DFT results

[PBEsol] Zn2CuMgSe4 in I-42m, #121, -1% uniaxial strain along [100]: volume = 23 Å³/atom
[SevenNet-l3i5 (machine-learned potential)] PrKS2 in R-3m, #166, +0.8% biaxial strain in the (0001) plane: volume = 29 Å³/atom [observed: unstrained PrKS2 (R-3m): volume = 27.77 Å³/atom (302 K, diffraction)]
[PBEsol] ZnNiY2O6 in R-3, #148: volume = 11 Å³/atom
[SevenNet-l3i5 (machine-learned potential)] ordered Hg0.4Zn0.6Se0.8Te0.2 in R3m, #160, at 6 GPa: volume = 25 Å³/atom
[MACE-MPA-0 (machine-learned potential)] Hf4S in Pm-3m: volume = 22 Å³/atom
[BEEF-vdW] Pt2Pd3Si4 in P3m1, at 2.5 GPa: volume = 16 Å³/atom
[SevenNet-0 (machine-learned potential)] Al4PtRh3 in Pmmm, #47 (remark: doubtful: it relaxed to a cell whose proportions differ from the given one's by over 8%): volume = 14 Å³/atom
[PET-OMAD-S (machine-learned potential)] AlGa2PAs2 in Imm2, #44: volume = 22 Å³/atom
[HSE03] Bi8AuZnRh2 in I4/mmm, #139: volume = 27 Å³/atom
[r2SCAN+rVV10] MoV2S6 in P-6m2, #187: volume = 18 Å³/atom
[SOGGA] tetragonal VLaO4 in I41/amd, #141: volume = 15 Å³/atom [observed: VLaO4 (P21/c): volume = 13.90 Å³/atom (293 K, diffraction)]
[PET-OMat-S (machine-learned potential)] Y5LiIn4 in P4/mmm, +2.4% uniaxial strain along [100]: volume = 26 Å³/atom
[r²SCAN] PdCo in P4/nmm, #129: volume = 13 Å³/atom
[MACE-MPA-0 (machine-learned potential)] Co8Ti3Sc in R3m, #160: volume = 13 Å³/atom
[PBEsol] CuMnZr2 in Immm, #71, +1.5% biaxial strain in the (001) plane: volume = 16 Å³/atom
[PBEsol] CePdAs2 in P4/nmm: volume = 19 Å³/atom